Computed values

| Crystal | Space group | Case | experiment | Theory | Remark | Highest zone-center phonon frequency [cm⁻¹] |
|---|---|---|---|---|---|---|
| C₆H₁₂N₂S₄ | #2 | under 2 GPa pressure | - | MACE-MPA-0+D3(BJ) (machine-learned potential) | doubtful: it relaxed to a cell whose proportions differ from the given one's by over 8%; without LO-TO splitting | 3196 |
| WS2 | - | sheet, +1% biaxial strain in its plane | - | DFT (PBEsol) | without LO-TO splitting | 433 |
| CaCuOS | #129 | - | - | SevenNet-0 (machine-learned potential) | without LO-TO splitting | 476 |
| YIn₂Ga₂As₅ | #71 | - | - | MACE-MPA-0 (machine-learned potential) | without LO-TO splitting | 197 |
| LiIn2Se3I | Cm | - | - | PET-OMAD-S (machine-learned potential) | without LO-TO splitting | 339 |
| ordered In₀.₅Al₀.₅As | #156 | - | - | DFT-LDA | without LO-TO splitting | 350 |
| TiIrRhIn | #119 | - | - | PET-MAD-S 1.6 (machine-learned potential) | without LO-TO splitting | 239 |
| MgZnLa2Al2 | Immm | - | - | PET-MAD-S 1.6 (machine-learned potential) | without LO-TO splitting | 312 |
| Pb₇S₆Te | #166 | - | - | PET-MAD-S 1.6 (machine-learned potential) | without LO-TO splitting | 233 |
| Na₂NiCl₅ | #107 | - | - | MACE-MPA-0 (machine-learned potential) | doubtful: it relaxed to a cell whose proportions differ from the given one's by over 8%; without LO-TO splitting | 325 |
| C₁₂H₁₀N₂Te₂ | #1 | under 1.5 GPa pressure | - | r2SCAN+D3(BJ) | without LO-TO splitting | 3140 |
| Cs₂PuCl₆ | #164 | - | - | DFT (PBEsol) | without LO-TO splitting | 290 |
| AgGaO₂ | #156 | - | AgGaO2 (3-layer polytype, R-3m): highest zone-centre phonon = 674 cm⁻¹ (powder, Raman) | DFT (PBEsol) | without LO-TO splitting | 600 |
| SnH3Br | Cmc21 | - | - | r2SCAN+D3(BJ) | without LO-TO splitting | 2004 |
| GePb₈C₃ | #156 | - | - | PET-OMAD-S (machine-learned potential) | without LO-TO splitting | 666 |
| Au2Pb | Fd-3m | -1.5% biaxial strain in the (001) plane, other dimensions held | - | PET-OMat-S (machine-learned potential) | without LO-TO splitting | 183 |